{"compound": "B2PSb", "space_group": "R3m", "system": "(11-20)-plane biaxial strain: +1.5%", "method": "HLE17", "calculated minimum vertical band gap [eV]": 1.459}
{"compound": "ordered In0.5Ga0.5S", "space_group": "Pmn2_1", "method": "mBEEF", "calculated minimum vertical band gap [eV]": 2.271}
{"compound": "HgAg2GeTe4", "space_group": "I-42m", "method": "HISS", "calculated minimum vertical band gap [eV]": 0.562}
{"compound": "B2PAs", "space_group": "Pmc21", "method": "DFT (LDA)", "calculated minimum vertical band gap [eV]": 1.034}
{"compound": "Mg3BeTe4", "space_group": "Cm", "system": "uniaxial ε_[010] = -1.5%, ε_⊥ = 0", "method": "CAM-B3LYP", "calculated minimum vertical band gap [eV]": 5.959}
{"compound": "InCuSiTe4", "space_group": "I-4", "method": "DFT-HSE06", "calculated minimum vertical band gap [eV]": 1.945, "hole conductivity effective mass (directional harmonic mean) [m_0]": 0.295}
{"compound": "Nb2CaO6", "space_group": "C2/m", "system": "(001)-plane biaxial strain: +0.5%", "method": "HSEsol", "calculated minimum vertical band gap [eV]": 5.306, "strain-induced change in total energy [meV/atom]": 0.499, "mean in-plane stress σ_∥ (positive = tensile) [GPa]": 1.184}
{"compound": "NbAlO4", "space_group": "Cmmm", "system": "uniaxial strain ε = -1.5% along [100]", "method": "DFT-HSE06", "calculated minimum vertical band gap [eV]": 3.116, "strain-induced change in total energy [meV/atom]": 4.794, "tension-positive uniaxial stress [GPa]": -9.644}
{"compound": "ordered Mg0.5Zn0.5Te", "space_group": "R3m", "system": "(0001)-plane biaxial strain: -0.75%", "method": "DFT-HSE06", "calculated minimum vertical band gap [eV]": 2.325}
{"compound": "ordered In0.125Sc0.125Al0.75N", "space_group": "P3m1", "method": "WC", "calculated minimum vertical band gap [eV]": 1.522}
{"compound": "ordered GeS0.5Te0.5", "space_group": "Cm", "system": "(001)-plane biaxial strain: +1%", "method": "r2SCAN0", "calculated minimum vertical band gap [eV]": 1.483}
{"compound": "Ga6InP5As2", "space_group": "R3m", "method": "DD-PBE0", "calculated minimum vertical band gap [eV]": 0.964}
{"compound": "AgAlSe2", "space_group": "R-3m", "method": "DFT-r2SCAN", "calculated minimum vertical band gap [eV]": 1.767, "experiment": "AgAlSe2 (I-42d): band gap 2.55 eV"}
{"compound": "Al3CuAs2Te2", "space_group": "P-4m2", "system": "lattice parameters set to CuGa3As2Te2 values", "method": "DFT-HSE06", "calculated minimum vertical band gap [eV]": 1.598}
{"compound": "Rb2ZrCl6", "space_group": "R-3", "system": "+3.6% biaxial strain in the (11-20) plane", "method": "r2SCAN+D3(BJ)-ATM", "remark": "doubtful: the cells may differ in a second way, such as a distortion that only some of them made, so their differences needn't come from the stated change", "calculated minimum vertical band gap [eV]": 4.041}
{"compound": "InSbS3", "space_group": "C2/m", "system": "(100)-plane biaxial strain: -0.5%", "method": "HSE06+D3(BJ)", "calculated minimum vertical band gap [eV]": 1.955, "strain-induced change in total energy [meV/atom]": 0.437, "mean in-plane stress σ_∥ (positive = tensile) [GPa]": -0.619}
{"compound": "Pb3S2Se", "space_group": "P4/mmm", "method": "HSE12s", "calculated minimum vertical band gap [eV]": 0.636}
{"compound": "ScGa4AlSb6", "space_group": "P3m1", "method": "HISS+SOC", "calculated minimum vertical band gap [eV]": 1.012}
{"compound": "CuAu-ordered In0.5Ga0.5Sb", "space_group": "P-4m2", "method": "DFT-HSE06", "calculated minimum vertical band gap [eV]": 0.324, "experiment": "In0.5Ga0.5Sb (alloy, F-43m): band gap 0.34 eV"}
{"compound": "Li3Na3TePo2", "space_group": "Imm2", "system": "uniaxial ε_[001] = +2.25%, ε_⊥ = 0", "method": "HISS+SOC", "calculated minimum vertical band gap [eV]": 2.041}
{"compound": "Nb2Ca2O7", "space_group": "Cmc2_1", "system": "lattice parameters set to Sr2Nb2O7 values", "method": "r2SCAN+rVV10", "calculated minimum vertical band gap [eV]": 3.638}
{"compound": "ordered Ge0.5Si2.5N4", "space_group": "F-43m", "method": "DD-r2SCANH", "calculated minimum vertical band gap [eV]": 5.502}
{"compound": "Cd2PbRb2Se4", "space_group": "C2/m", "method": "TASK", "calculated minimum vertical band gap [eV]": 2.905}
{"compound": "ordered In0.5Ga0.5P0.75As0.25", "space_group": "Cmm2", "method": "HISS+SOC", "calculated minimum vertical band gap [eV]": 1.778}
{"compound": "ordered ZnS0.5Se0.25Te0.25", "space_group": "I-42m", "method": "DFT-HSE06", "calculated minimum vertical band gap [eV]": 2.353}
{"compound": "BiYO2F2", "space_group": "P-4m2", "method": "DFT-HSE06", "calculated minimum vertical band gap [eV]": 4.428, "median optical excitation energy [eV]": 8.462}
{"compound": "KTlTeSe4", "space_group": "Cm", "system": "+0.8% biaxial strain in the (001) plane", "method": "DFT-HSE06", "calculated minimum vertical band gap [eV]": 1.559}
{"compound": "ordered CuIn0.5Ga0.5SeTe", "space_group": "C2", "method": "DFT-HSE06", "calculated minimum vertical band gap [eV]": 1.013}
{"compound": "Al5GaSbAs5", "space_group": "P3m1", "system": "(0001)-plane biaxial strain: -4.5%, cell clamped out of plane", "method": "evGW0@r2SCAN", "calculated minimum vertical band gap [eV]": 1.709}
{"compound": "delafossite AgAlO2", "space_group": "R-3m", "system": "+0.8% biaxial strain in the (0001) plane", "method": "r2SCAN0", "calculated minimum vertical band gap [eV]": 5.249}
{"compound": "ZnCaLi2Rb2Se4", "space_group": "C222", "method": "PBE0", "calculated minimum vertical band gap [eV]": 3.988}
{"compound": "InMgBr2Cl", "space_group": "P4/mmm", "system": "uniaxial ε_[110] = +3%, ε_⊥ = 0", "method": "revM11", "remark": "doubtful: the run may have ended in a false, metastable or unconverged electronic or spin state", "calculated minimum vertical band gap [eV]": 8.255}